hexagonal PtAl₃ (P6₃/mmc, hexagonal) was studied in HSE06, where its volume per atom equals 15.8 Å³/atom.
Within rev-vdW-DF2, AgAuS (Ima2) (P1 order with 50% unlike pairs) is found to have a volume per atom of 22.6 Å³/atom.
calcium dicarbide-II was studied in PBEsol, where its volume per atom equals 15.6 Å³/atom. Measurements on CaC2 (P-1) find a volume of 16.32 Å³/atom (diffraction).
cubic Cs₂NaYbF₆ (Fm-3m, cubic) was studied in r2SCAN+rVV10, where its volume per atom equals 17.4 Å³/atom.
cubic Ba₂NbMoO₆ (Fm-3m, cubic) (external pressure of 20 GPa) was studied in MS-PBEl (remark: not the ground state), where its volume per atom equals 12.4 Å³/atom.
Within LDA, tetragonal YScSe (P4/nmm, tetragonal) is found to have a volume per atom of 20.3 Å³/atom.
Within HSE06, HfZrW2Si2 (Amm2) is found to have a volume per atom of 16.8 Å³/atom.
trigonal Co₂Cu₇Sn₃ (P3m1, trigonal) was studied in PBEsol, where its volume per atom equals 13.4 Å³/atom.
Within PBEsol, hexagonal strontium nickelate (P6₃/mmc, hexagonal) (-1.5% strain applied along the [1-100] axis) is found to have a volume per atom of 11.6 Å³/atom.
Within PBEsol, monoclinic B₆As₅Sb (Cm, monoclinic) is found to have a volume per atom of 14.3 Å³/atom.
tetragonal Au₂ZnSnS₄ (I-42m, tetragonal) was studied in LDA, where its volume per atom equals 21.9 Å³/atom.
Within PET-OMAD-S (machine-learned potential), rhombohedral In₃B₅P₆As₂ (R3m, rhombohedral) is found to have a volume per atom of 15.9 Å³/atom.
trigonal Mg₂Y₃Sn (P-3m1, trigonal) was studied in r2SCAN, where its volume per atom equals 26.7 Å³/atom.
Within PBEsol, trigonal Rb₃ErV₂O₈ (P-3m1, trigonal) (remark: not the ground state) is found to have a volume per atom of 17.1 Å³/atom.
Within PBEsol, CaPt6B2 (P6/mmm) (at 4.5 GPa) is found to have a volume per atom of 15.7 Å³/atom.
rhombohedral Hf₂In₂C (R-3m, rhombohedral) (under biaxial strain of +1.5% in the (0001) plane) was studied in HSE06, where its volume per atom equals 20.0 Å³/atom.
Sr2CuPd3P4 (P-4m2) was studied in r2SCAN, where its volume per atom equals 17.9 Å³/atom.
CsCl-type NiMn (-1% strain applied along the [001] axis) was studied in PBEsol, where its volume per atom equals 11.8 Å³/atom. Measurements on unstrained NiMn (Pm-3m) find a volume of 13.23 Å³/atom (diffraction).
C13H10N4O5 (C2) (at 1 GPa) was studied in rVV10, where its volume per atom equals 9.1 Å³/atom. Experimentally, C13H10N4O5 (C2) at ambient pressure has a volume of 9.89 Å³/atom (120 K, diffraction).
Within SevenNet-l3i5+D3(BJ) (machine-learned potential), trigonal Ba₃Mg₂Cu₂Bi₄ (P-3m1, trigonal) (under biaxial strain of -2% in the (0001) plane) is found to have a volume per atom of 31.0 Å³/atom.
Within LAK, trigonal Al₃SbAs₂ (P-3m1, trigonal) is found to have a volume per atom of 20.4 Å³/atom.
Within r2SCAN, tetragonal Lu₃PdNi₂ (P4/mmm, tetragonal) is found to have a volume per atom of 18.3 Å³/atom.
Within optPBE-vdW, monoclinic AuGa (P2₁/m, monoclinic) (remark: doubtful: it relaxed to a cell whose proportions differ from the given one's by over 8%) is found to have a volume per atom of 19.2 Å³/atom. Measurements on AuGa (Pnma) find a volume of 17.14 Å³/atom (diffraction).
monoclinic SnGeSi₇C₃ (Cm, monoclinic) (under biaxial strain of -3% in the (001) plane) was studied in PBEsol, where its volume per atom equals 14.9 Å³/atom.